* Ta2CrN3 [Immm]: DFT (LDA) calculated band-gap energy 0.0 eV
* tetragonal Ca1 O6 Sr1 Ti2 [No. 99], (001) biaxial strain, ε_∥ = +3%, ε_⊥ = 0: DFT-PBE (remark: doubtful) CBM effective mass 0.72 m0
* MnFe2NiGe2 [P3m1]: DFT-PBEsol a 4.031 angstrom, unit-cell edge length c 5.011 angstrom, mass density 8.726 g/cm3, average nearest-neighbor distance 2.372 angstrom
* cubic iron(II,III) oxide (Fe3O4) [No. 227], (110) biaxial strain, ε_∥ = +1.6%, ε_⊥ = 0: DFT-PBEsol (remark: not the ground state) electronic DOS in a window of about ±0.4 eV centered on the Fermi energy 0.904 states/eV per atom, spin polarization near the Fermi level -93.39 %, maximum local spin moment 3.393 μ_B, strain energy 6.993 meV per atom, average in-plane stress (σ_xx + σ_yy)/2 (tensile > 0) 7.514 GPa [observed: unstrained Fe3O4 (Fd-3m): ordered moment = 3.7 μB (powder, for Fe, 298 K, B (octahedral) site, room temperature uncertain)]
* NaCl-type tin selenide: DFT-PBE arithmetic mean of the Voigt and Reuss shear moduli 28.81 GPa, Hill-averaged Young's modulus 72.11 GPa, elastic stiffness coefficient c11 122.8 GPa, elastic stiffness coefficient c12 11.16 GPa, elastic stiffness coefficient c44 17.89 GPa, VRH Poisson's ratio 0.252 [observed: SnSe (Pnma): Young's modulus = 26.4 GPa (ultrasonic pulse echo); SnSe (α, Pnma): shear modulus = 16 GPa, Poisson's ratio = 0.22]
* CdSiTe2 [P-6m2]: r2SCAN+rVV10 (remark: doubtful) electronic DOS in a window of about ±0.2 eV centered on the Fermi energy 0.082 states/eV per atom
* tetragonal Hf1 N2 Zr1 [No. 123]: PET-OMAD-S (machine-learned potential) elastic stiffness coefficient c44 106.2 GPa, VRH Poisson's ratio 0.260, v_L (polycrystal) 6.483 km s⁻¹, S-wave velocity of the polycrystalline material 3.691 km s⁻¹, elastic Debye temperature θ_D 540.0 K
* AlB5N6 [P-62m], at 1.5 GPa: PET-OMat-S+D3(BJ) (machine-learned potential) cell volume per atom 9 Å³ per atom
* CaF2-type nickel disilicide, biaxial ε_∥ = +3%, (110) plane: revTPSS electronic DOS in a window of about ±0.2 eV centered on the Fermi energy 0.327 states/eV per atom, mean carrier speed at the Fermi energy 6.271 10⁵ m/s
* monoclinic Al2 Ga1 In5 N8 [No. 8], biaxial ε_∥ = -2.4%, (001) plane: DFT-r2SCAN maximum first-shell In–neighbour separation r_max 2.217 angstrom, relative change in the (001) interplanar spacing 1.933 %
* rock salt vanadium nitride: DFT-PBE elastic stiffness coefficient c44 130.8 GPa, VRH Poisson's ratio 0.280, v_L (polycrystal) 9.295 km s⁻¹, S-wave velocity of the polycrystalline material 5.142 km s⁻¹, elastic Debye temperature θ_D 828.6 K [observed: Debye temperature = 527 K (NaCl type, 298 K, diffraction, X-ray Debye-Waller factors); VN (Fm-3m): C44 = 133 GPa (film, line-focus acoustic microscopy), Poisson's ratio = 0.256 (film, VRH average of measured elastic constants)]
* monoclinic Ge3 Pb1 Se4 [No. 6], biaxial ε_∥ = +1.5%, (001) plane: r2SCAN+rVV10 a 4.599 angstrom, cell length b 3.976 angstrom, unit-cell edge length c 11.13 angstrom, mass density 6.043 g/cm3, average nearest-neighbor distance 2.591 angstrom, shortest Pb nearest-neighbour distance 2.869 angstrom